Computed values

| compound | symmetry | functional | result | measured |
|---|---|---|---|---|
| trigonal intermetallic AuIn2 | P-3m1 | GGA-PBE | elastic stiffness constant C13 47.05 GPa; elastic stiffness constant C33 92.58 GPa; elastic stiffness constant C44 18.71 GPa; ν_VRH 0.376; polycrystalline longitudinal elastic wave velocity vl 2.533 km s⁻¹; transverse sound velocity vt of the polycrystalline aggregate 1.131 km s⁻¹ | - |
| hexagonal WS2 (tungsten sulfide) | P63/mmc | GFN1-xTB (tight binding) | elastic stiffness constant C13 15.20 GPa; elastic stiffness constant C33 81.91 GPa; elastic stiffness constant C44 12.41 GPa; ν_VRH 0.256 | - |
| rhombohedral ordered Si0.5Sn0.5 | R-3m | optB88-vdW | elastic stiffness constant C13 26.95 GPa; elastic stiffness constant C33 101.6 GPa; elastic stiffness constant C44 27.03 GPa; ν_VRH 0.273; empirical Vickers hardness estimate 3.737 GPa; polycrystalline longitudinal elastic wave velocity vl 4.288 km s⁻¹ | - |
| trigonal Mg3CdZn2Se6 (magnesium cadmium zinc selenide) | P3m1 | GGA-PBE | elastic stiffness constant C13 30.85 GPa; elastic stiffness constant C33 84.84 GPa; elastic stiffness constant C44 15.27 GPa; ν_VRH 0.332; polycrystalline longitudinal elastic wave velocity vl 4.166 km s⁻¹; transverse sound velocity vt of the polycrystalline aggregate 2.089 km s⁻¹ | - |
| trigonal VS2 (vanadium sulfide) | P-3m1 | vdW-DF-C09 | elastic stiffness constant C13 20.38 GPa; elastic stiffness constant C33 58.92 GPa; elastic stiffness constant C44 25.18 GPa; ν_VRH 0.196 | - |
| hexagonal Zn2InAlO5 (zinc indium aluminum oxide) | P63/mmc | GGA-PBEsol | elastic stiffness constant C13 120.7 GPa; elastic stiffness constant C33 288.4 GPa; elastic stiffness constant C44 48.21 GPa; ν_VRH 0.352; polycrystalline longitudinal elastic wave velocity vl 6.523 km s⁻¹; transverse sound velocity vt of the polycrystalline aggregate 3.120 km s⁻¹ | - |
| TiTaC2 | P4/mmm | GGA-PBEsol | elastic stiffness constant C13 115.4 GPa; elastic stiffness constant C33 703.8 GPa; elastic stiffness constant C44 198.7 GPa; ν_VRH 0.202; polycrystalline longitudinal elastic wave velocity vl 7.838 km s⁻¹; transverse sound velocity vt of the polycrystalline aggregate 4.791 km s⁻¹ | - |
| tetragonal LiSb (lithium antimonide) | P4/mmm | GGA-PBEsol | elastic stiffness constant C13 19.88 GPa; elastic stiffness constant C33 64.64 GPa; elastic stiffness constant C44 5.67 GPa; ν_VRH 0.353; polycrystalline longitudinal elastic wave velocity vl 3.549 km s⁻¹; transverse sound velocity vt of the polycrystalline aggregate 1.692 km s⁻¹ | - |
| tetragonal Nb2SiN | P4/mmm | GGA-PBEsol | elastic stiffness constant C13 90.56 GPa; elastic stiffness constant C33 427.9 GPa; elastic stiffness constant C44 66.81 GPa; ν_VRH 0.291; polycrystalline longitudinal elastic wave velocity vl 7.063 km s⁻¹; transverse sound velocity vt of the polycrystalline aggregate 3.837 km s⁻¹ | - |
| AgCu3O2 | R-3m | r2SCAN+rVV10 | elastic stiffness constant C13 86.79 GPa; elastic stiffness constant C33 113.2 GPa; elastic stiffness constant C44 4.46 GPa; ν_VRH 0.452; polycrystalline longitudinal elastic wave velocity vl 3.950 km s⁻¹; transverse sound velocity vt of the polycrystalline aggregate 1.169 km s⁻¹ | - |
| hexagonal CuO (copper oxide) | P63mc | GGA-PBEsol | elastic stiffness constant C13 143.8 GPa; elastic stiffness constant C33 278.7 GPa; elastic stiffness constant C44 18.23 GPa; ν_VRH 0.437; polycrystalline longitudinal elastic wave velocity vl 5.431 km s⁻¹; transverse sound velocity vt of the polycrystalline aggregate 1.814 km s⁻¹ | CuO (C2/c): Poisson's ratio 0.31 (polycrystal, measured elastic data extrapolated to full density) |
| trigonal ZrWC (zirconium tungsten carbide) | P3m1 | GGA-PBE | elastic stiffness constant C13 128.1 GPa; elastic stiffness constant C33 409.7 GPa; elastic stiffness constant C44 68.84 GPa; unscreened plasma energy in the basal plane 1.488 eV; c-axis Drude plasma frequency 1.526 eV; product of resistivity and electron mean free path, averaged over directions 44.81 10⁻¹⁶ Ω m² | - |